First-principles data

Formula  Space group  System  measured  Theory  Remark  Result
Ba2SrO3  P-3m1  at 1 GPa  -  PW91  -  cell volume per atom 20 Å^3/atom
high cristobalite (silicon(IV) oxide)  -  uniaxial ε_[111] = +2.4%, ε⊥ = 0  -  DFT (PBEsol)  -  lowest optical phonon frequency at Γ (imaginary shown as negative) -48.18 cm-1
CrMn2ScN  P4/mmm  -  -  rSCAN  doubtful: it includes the strain energy of another functional's geometry  E_form -0.1 eV per atom
Zr2HfO6  P-3m1, #164  under 2.5 GPa  -  DFT (r2SCAN)  -  hole effective mass (harmonic mean over directions) 0.711 m₀
ordered Ge0.25Si0.75  P-4m2, #115  (100) plane strained biaxially by +3%, remaining dimensions unchanged  -  DFT (PBE)  -  lowest optical phonon frequency at Γ (imaginary shown as negative) 131.4 cm-1
LaTa3O9  C2/m  -1% uniaxial strain along [010]  -  DFT (PBEsol)  doubtful  hole effective mass (harmonic mean over directions) 1.613 m₀
Ga2AlNSb2  I-4m2, #119  -  -  PET-MAD-S 1.6 (machine-learned potential)  -  bulk modulus B0 68 GPa
ordered HfS0.5Se1.5  P3m1, #156  -  -  PBE+D3(BJ)  -  relative energy taking the P-3m1 atomic ordering with 25% unlike-species pairs as zero -0.111 meV atom⁻¹
LiAg7  Fm-3m, #225  -  -  DFT (PBEsol)  -  cell volume per atom 17 Å^3/atom
ordered W0.5Mo0.5  Cmmm, #65  ε_biax = -3% in the (001) plane  -  revTPSS  -  electronic DOS in a window of about ±0.2 eV centered on the Fermi energy 0.520 states/eV per atom; ⟨vF⟩ 8.030 10⁵ m/s; energy difference ΔE with respect to the unstrained lattice 52.27 meV atom⁻¹; average in-plane normal stress (+ tensile, − compressive) -19.11 GPa
HfGeSi4N8  Pm  -2.4% biaxial strain in the (001) plane  -  DFT (PBE)  doubtful  electron band mass 1.72 m₀
cubic perovskite barium metatitanate  -  uniaxial strain ε = -1.5% along [111]  unstrained BaTiO3 (Pm-3m): band gap = 3.41 eV (thermal gap from high-temperature equilibrium conductivity (above 600 C), conductivity minimum vs PO2)  DFT-LDA  -  calculated minimum direct energy gap 1.742 eV
In3Cu5O4  P2, #3  -  -  DFT (r2SCAN)  -  E_form -0.5 eV per atom
Cd4P6ICl  C2, #5  -  -  vdW-DF-cx  -  hole effective mass (harmonic mean over directions) 0.459 m₀
ordered Sn0.4Si0.6  Cm, #8  -  -  DFT (PBEsol)  without LO-TO splitting  top zone-centre optical mode 468 cm-1
lead(II) zirconate  P4mm, #99  ε_biax = -2% in the (001) plane  -  DFT (PBEsol)  -  hole effective mass (harmonic mean over directions) 0.523 m₀; average in-plane normal stress (+ tensile, − compressive) -3.845 GPa
W6GaAl  Pm-3  -  -  MACE-MPA-0 (machine-learned potential)  -  cell volume per atom 16 Å^3/atom
CsCl-type InLa  -  -  -  DFT (PBEsol)  -  bulk modulus B0 54 GPa
ThTi2O6  C2/m  +3% uniaxial strain along [001]  -  SevenNet-l3i5 (machine-learned potential)  -  energy difference ΔE with respect to the unstrained lattice 7.227 meV atom⁻¹; σ (uniaxial, tension positive) 5.684 GPa
ZrI4  C2/c  -2.25% biaxial strain in the (001) plane, other dimensions held  -  PBE+D3(BJ)  -  energy difference ΔE with respect to the unstrained lattice 3.672 meV atom⁻¹; average in-plane normal stress (+ tensile, − compressive) -0.718 GPa
LiNbO3  C2/m  -  LiNbO3 (R3c): formation enthalpy = -1338 kJ/mol, or -2.774 eV/atom  DFT (PBEsol)  doubtful: it includes the strain energy of another functional's geometry  E_form -2.6 eV per atom
ZnMn2Te4  Fd-3m, #227  (111) plane strained biaxially by +1.5%, remaining dimensions unchanged  -  DFT (PBE)  doubtful  energy difference ΔE with respect to the unstrained lattice 3.477 meV atom⁻¹
anatase-type zirconium(IV) oxide  -  uniaxial strain ε = -0.5% along [001]  -  DFT (PBEsol)  -  energy difference ΔE with respect to the unstrained lattice 0.179 meV atom⁻¹; σ (uniaxial, tension positive) -0.634 GPa
alpha-BIBO  -  ε_biax = +2.25% in the (100) plane  BiB3O6 (C2): a = 7.12, b = 4.995, c = 6.508 Å (four-circle X-ray diffraction, on the paper's own axes); unstrained BiB3O6 (C2): density = 4.896 g/cm³  DFT (PBE)  -  lattice parameter a 6.765 angstrom; cell length c 6.848 angstrom; theoretical density 4.375 g/cm3; ⟨dNN⟩ 1.458 angstrom; distance from boron to the closest atom in its first coordination shell 1.344 angstrom; longest B bond length in the first coordination shell 1.509 angstrom